Formula & Symmetry & System & Method & Remark & Result & measured \\
\hline
W3MoCu2Al10 & P4/mmm & +0.5% biaxial strain in the (001) plane & HSE06 & doubtful: the average over energy may be far from the value at the Fermi level itself, and can even change the other way & DOS near EF (about ±0.4 eV) 0.075 states/eV per atom & - \\
Pb2CaTe3 & C2/c & - & HSE06 & - & E − E(Immm ordering) -0.158 meV/atom & - \\
C6F4S4 & P21/c & - & HSE06+D3(BJ) & - & volume 15.7 A^3/atom & - \\
Mg2GeO4 & Imma & - & rigid-ion Morse (force field) & - & incompressibility 151 GPa & Mg2GeO4 (olivine, Pnma): bulk modulus = 120 GPa (single crystal, 298 K, adiabatic) \\
AuAgMo16 & C2/m & uniaxial strain ∥ [100]: -1.6% & GGA-PBEsol & - & DOS near EF (about ±0.4 eV) 0.860 states/eV per atom; energy relative to the unstrained structure 1.396 meV/atom; σ_uniaxial (tensile > 0) -1.801 GPa & - \\
C6H7N3O3 & P21/c & (001)-plane biaxial strain: -0.8% & HSE06+D3(BJ) & - & calculated E_gap 4.13 eV & - \\
Hf5Ga2N3 & R-3m & - & PET-MAD-S 1.6 (machine-learned potential) & - & lowest zone-centre optic mode frequency (negative when imaginary) 52.19 1/cm & - \\
Ag2SiSe3 & P21/c & - & GGA-PBEsol & - & formation energy per atom -0.23 eV/atom & - \\
Sn4Pd2Sc3 & P-6 & - & HISS+SOC & - & DOS near EF (about ±0.2 eV) 0.486 states/eV per atom & - \\
RbCs2SbF6 & I4/m & - & r²SCAN & - & calculated lowest direct bandgap 4.591 eV & - \\
Ca3La6BC2Sn3 & C2/m & - & r²SCAN & - & volume 27.9 A^3/atom & - \\
VSr3N3 & Cmcm & - & MACE-MPA-0 (machine-learned potential) & without LO-TO splitting & highest optical phonon frequency at Γ 699 1/cm & - \\
V2NbO6 & P42/mnm & - & r²SCAN & - & DOS near EF (about ±0.4 eV) 0.368 states/eV per atom; spin polarisation in the vicinity of the Fermi level 99.95 %; maximum local spin moment 1.459 μ_B & - \\
antiperovskite AlLu3C & Pm-3m & - & HSE06 & - & volume 21.5 A^3/atom & - \\
C6H5ClN2O2 & Pc & at 1.5 GPa & r²SCAN+D3(BJ) & - & volume 9.5 A^3/atom & C6H5ClN2O2 (Pc) at ambient pressure: volume = 11.31 Å³/atom (293 K, diffraction) \\
RuLaSbO6 & P312 & - & LDA & doubtful: it includes the strain energy of another functional's geometry & formation energy per atom -2.18 eV/atom & - \\